Calculated properties

Calculations on As2Te2Se (P21/c) (temperature: 600, bands: hse06, carriers: electrons, doping: 19) with phonons at Γ and the response to a field (r2SCAN+rVV10) yield a static relative permittivity supplied to AMSET of 16.1 and an effective PO phonon energy ħω_PO of 14 meV. Calculations on Pt5Si3 (001) (No. 69) with r2SCAN yield a surface energy σ of 0.87 J m-2. With r2SCAN+rVV10, we obtain for AgSbSe (No. 62) a magnetization M of 0.00 μB/atom. Calculations on ZrSnS (211) (No. 129) with r2SCAN+rVV10 yield a surface energy σ of 0.64 J m-2. Calculations on KNaGdScS4 (No. 14) with r2SCAN yield a density of 3.52 g/cc, an energy relative to the most stable decomposition products of 22 meV atom⁻¹ and an atomization energy per atom of 4.78 eV per atom. Calculations on ZnAl2SnN4 (No. 121) with r2SCAN yield a clamped-ion permittivity ε∞ computed with the r2SCAN functional of 5.33. With HSE06, we obtain for PdSeS (No. 29) a calculated lowest direct bandgap of 1.02 eV. As measured, PdSeS (alloy, Pbca) has a band gap of 0.65 eV. With r2SCAN, we obtain for CoPt3O6 (No. 11) an enthalpy of formation of -0.68 eV per atom. Calculations on BaPb (Cmcm) with PBEsol yield an ωln of 6.7 meV and a product λ⟨ω²⟩ of EPC constant and mean square phonon frequency of 14 meV². Calculations on Sc4Sb3Te (No. 65) with Ziman's formula (on r2SCAN's electron-phonon coupling, with PBEsol's spin-orbit correction) yield a (1/ρ)(dρ/dT) of the phonon-limited resistivity at 300 K in r2SCAN with any SOC correction of 0.369 % per K. With r2SCAN+rVV10, we obtain for ordered Mg0.5Hg0.5In (No. 123) a shear modulus μ of 5 GPa and a tensile modulus of 13 GPa. With r2SCAN, we obtain for Fe2Rh (No. 139) a magnetization M of 2.34 μB/atom. Calculations on CdIn5O8 (211) (No. 216) with r2SCAN+rVV10 yield a surface energy σ of 1.16 J m-2. With a learned potential, Reuss's bound at 300 K, on a structure that the potential relaxed and DFT didn't, we obtain for YWN3 (C2/c) a MLFF Reuss bound on the bulk modulus at T = 300 K of 41.3 GPa. With PBEsol, we obtain for MoTc2Si (001) (No. 123) a surface energy σ of 2.60 J m-2. Calculations on Lu2BC2 (No. 139) with r2SCAN yield an electrical resistivity at 300 K of 23.0 micro-ohm cm.